Computed values

ScTi$_{2}$Ni$_{4}$Ge$_{4}$ [Immm]
functional: DFT-r2SCAN
scandium electric field gradient (V$_{zz}$): -0.97 ×10²¹ V/m²
scandium electric field gradient (EFG) asymmetry parameter: 0.43
absolute value of the nuclear quadrupole coupling constant of scandium: 5.17 MHz
highest pure quadrupole resonance frequency of scandium: 1.09 MHz
titanium electric field gradient (V$_{zz}$): -2.67 ×10²¹ V/m²
titanium electric field gradient (EFG) asymmetry parameter: 0.66

Na$_{2}$Tl$_{3}$InI$_{6}$ [C2/m]
functional: r2SCAN+rVV10
energy above the hull (EAH): 29 meV per atom
cohesive energy per atom: 2.63 eV/atom
calculated density: 5.49 g/cm³
DFT+SOC formation energy: -0.861 eV/atom

YFeGa$_{2}$ [Cmmm]
functional: DFT-r2SCAN
4p orbital population per Ga atom (occupied states): 2.4
DOS-weighted average of E − E$_{F}$ over occupied Ga 4p states: -2.71 eV

Cu$_{3}$AuF$_{8}$ [P$\bar{1}$]
functional: r2SCAN+U
formation enthalpy: -1.61 eV/atom

C8H20Br2N2 [P21/c]
functional: r2SCAN+rVV10
compression modulus: 18 GPa

La$_{2}$Pd$_{4}$CuAs$_{3}$ [P$\bar{4}$m2]
functional: DFT-r2SCAN
interband imaginary permittivity ε″ at 0.5 eV: 55
interband imaginary permittivity ε″ at 0.75 eV: 37
interband imaginary permittivity ε″ at 1 eV: 19
interband imaginary permittivity ε″ at 1.25 eV: 15
interband imaginary permittivity ε″ at 1.5 eV: 19
interband imaginary permittivity ε″ at 2 eV: 12

Ag$_{3}$Sc$_{3}$HfSe$_{8}$ [R$\bar{3}$m]
functional: DFT-r2SCAN
pressure derivative of the band gap: -43.5 meV/GPa
calculated volumetric deformation potential of the energy gap: 2.48 eV
calculated direct-gap volume deformation potential a$_{V}$: 2.26 eV
K: 57.0 GPa

sigma-phase Nb$_{2}$Pt
functional: DFT-r2SCAN
stiffness coefficient c$_{11}$: 399 GPa
stiffness coefficient c$_{12}$: 152 GPa
stiffness coefficient c$_{13}$: 126 GPa
stiffness coefficient c$_{33}$: 429 GPa
stiffness coefficient c$_{44}$: 82.4 GPa
stiffness coefficient c$_{66}$: 109 GPa

CaYPt [Pnma]
functional: DFT-r2SCAN
interband imaginary permittivity ε″ at 0.5 eV: 51
interband imaginary permittivity ε″ at 0.75 eV: 31
interband imaginary permittivity ε″ at 1 eV: 24
interband imaginary permittivity ε″ at 1.25 eV: 24
interband imaginary permittivity ε″ at 1.5 eV: 21
interband imaginary permittivity ε″ at 2 eV: 12

BaMgZn$_{2}$Al$_{2}$ [P$\bar{3}$m1]
functional: DFT-r2SCAN
ρλ along the worst axis: 20.6 ×10⁻¹⁶ Ω m²

Na$_{3}$NpSn$_{2}$Te$_{6}$ [C2/m]
functional: DFT-HSE06
calculated energy band gap: 0.00 eV

BiPdSbO$_{6}$ [P$\bar{3}$1c]
functional: DFT-r2SCAN
average Bader volume of Bi: 17.7 Å^3
average Bader volume of Pd: 10.9 Å^3
average Bader volume of Sb: 9.1 Å^3
average Bader volume of O: 13.5 Å^3

La$_{2}$ZnPdO$_{6}$ [P2$_{1}$/c]
functional: DFT-r2SCAN
4d orbital population per Pd atom (occupied states): 7.9
VBM-referenced center of mass of the occupied Pd 4d partial DOS: -3.50 eV
2p orbital population per O atom (occupied states): 4.9
VBM-referenced center of mass of the occupied O 2p partial DOS: -2.35 eV

Sr$_{3}$Te$_{4}$O$_{11}$ [P$\bar{1}$]
functional: r2SCAN+SOC
valence-band spin splitting: 0.00 meV
valence-band spin-splitting coefficient α: 0.00 eV Å
spin-orbit-induced spin splitting in the conduction band: 0.00 meV
spin-splitting parameter α of the conduction band: 0.00 eV Å

TbTmMgS$_{4}$ [Imma]
functional: DFT-r2SCAN
volume: 24.4 Å³/atom

Ba2YbTaO6 [I4/m]
functional: DFT-HSE06
calculated minimum vertical gap between the valence and conduction bands: 5.03 eV

dysprosium hexacyanocobaltate (DyCo(CN)$_{6}$) [P6$_{3}$/mmc]
functional: DFT-r2SCAN
m$_{n}$* parallel to the (001) plane: 2.0 m_e
electron m* (∥ c): 1.8 m_e

YAgSb2 [P4/nmm]
functional: DFT-r2SCAN
yttrium electric field gradient (V$_{zz}$): 2.26 ×10²¹ V/m²
yttrium electric field gradient (EFG) asymmetry parameter: 0.00

NH4FePO4·H2O [Pc]
functional: r2SCAN+U+rVV10
antiferromagnetic-to-paramagnetic transition temperature: 11 K
mean-field transition temperature T$_{MF}$: 45 K
Weiss temperature: -51 K
width of the magnon spectrum: 6.2 meV
highest magnon speed: 3.5 km s⁻¹
minimum spin-wave velocity: 0.07 km s⁻¹
experiment: NH4FePO4(H2O) (Pmn21): Néel temperature 26 K, Curie-Weiss temperature -65 K

Sm$_{8}$CrTe$_{13}$Cl [Cmc2$_{1}$]
functional: r2SCAN+rVV10
volume: 29.4 Å³/atom
experiment: volume 29.10 Å³/atom (153 K, diffraction)

C$_{11}$H$_{10}$Br$_{2}$N$_{4}$ [C2/c]
functional: r2SCAN+SOC
valence-band spin splitting: 0.00 meV
valence-band spin-splitting coefficient α: 0.00 eV Å
spin-orbit-induced spin splitting in the conduction band: 0.00 meV
spin-splitting parameter α of the conduction band: 0.00 eV Å

Mn$_{3}$Cr$_{9}$S$_{16}$ [R3m]
functional: DFT-r2SCAN
free-carrier plasma frequency: 0.32 eV
rms band velocity at the Fermi level: 0.80 ×10⁵ m/s
ρλ: 414 ×10⁻¹⁶ Ω m²
smallest principal plasma frequency: 0.14 eV
ħω_p (max): 0.38 eV
ρλ product along the best axis: 302 ×10⁻¹⁶ Ω m²

CsLaZnTe$_{3}$ [Cmcm]
functional: r2SCAN+rVV10 shifted to the HSE06 gap
index of refraction along a at a wavelength of 589 nm: 2.82
real part of the refractive index for E ∥ b at 589 nm: 2.60
n (E ∥ c, λ = 589 nm): 2.83

ordered CaSe$_{0.75}$S$_{0.25}$ [P2/c]
functional: r2SCAN+rVV10
electron m* at 8° relative to [10$\bar{1}$]: 0.40 m_e
effective mass of electrons in the plane perpendicular to that direction: 0.41 m_e

YNi$_{2}$Ga$_{3}$ [Cmcm]
functional: DFT-r2SCAN
average Bader volume of Y: 16.5 Å^3
average Bader volume of Ni: 14.3 Å^3
average Bader volume of Ga: 16.4 Å^3

UPtAl [P$\bar{6}$2m]
functional: DFT-r2SCAN
maximum sphere-projected spin moment: 2.16 μ_B
experiment: ordered moment 1.18 μB (for U, 2 K, polarised neutron diffraction in 9.6 T)

Ni$_{7}$GaP$_{2}$ [I4/mmm]
functional: DFT-r2SCAN
free-carrier plasma frequency: 4.02 eV
rms band velocity at the Fermi level: 3.72 ×10⁵ m/s
ρλ: 13.7 ×10⁻¹⁶ Ω m²
smallest principal plasma frequency: 3.73 eV
ħω_p (max): 4.16 eV
ρλ product along the best axis: 12.3 ×10⁻¹⁶ Ω m²

Ca2B6O11 [P21/c]
functional: DFT-HSE06
calculated energy band gap: 7.52 eV

2H-NbTe2 [P63/mmc]
functional: r2SCAN+rVV10
unscreened intraband plasma energy: 1.53 eV
smallest eigenvalue of the unscreened plasma frequency tensor: 0.39 eV
lowest plasmon frequency: 18.42 eV
onset of interband transitions: 0.57 eV
fraction of incident sunlight absorbed by an opaque specimen: 62 %
visible light transmittance of a 10 nm film: 33 %

Cu2NiTe4 [Imma]
functional: DFT-r2SCAN
nickel electric field gradient (V$_{zz}$): -1.99 ×10²¹ V/m²
nickel electric field gradient (EFG) asymmetry parameter: 0.06
absolute value of the nuclear quadrupole coupling constant of nickel: 7.79 MHz
highest pure quadrupole resonance frequency of nickel: 3.90 MHz

RbMgVCl$_{6}$ [C2]
functional: r2SCAN+U+rVV10
effective density of states in the valence band at 300 K: 9.3e+20 cm^-3
valence-band separation E$_{v1}$ − E$_{v2}$ within the VBM spin channel: 0.00 eV
energy distance to the opposite-spin VBM: 1.01 eV

UCe2Na2S6 [C2/m]
functional: r2SCAN+rVV10 shifted to the HSE06 gap
refractive index n for 589 nm light polarised normal to (001): 2.09
real part of the refractive index for E ∥ b at 589 nm: 2.32
index of refraction along a at a wavelength of 589 nm: 2.33